Formula; Space group; Theory; Mean atomic volume [Å^3/atom]; expt.
thallium aluminum oxide TlAlO2; Ima2; r2SCAN+rVV10; 14.8; TlAlO2 (R-3m): volume = 14.90 Å³/atom (diffraction)
SbTe; R-3m; r2SCAN+D4; 30.5; -
LaMgO6SrTa; Pc; HSE06 hybrid DFT; 12.7; -
silicon mononitride (SiN); Pbca; r2SCANh; 11.7; -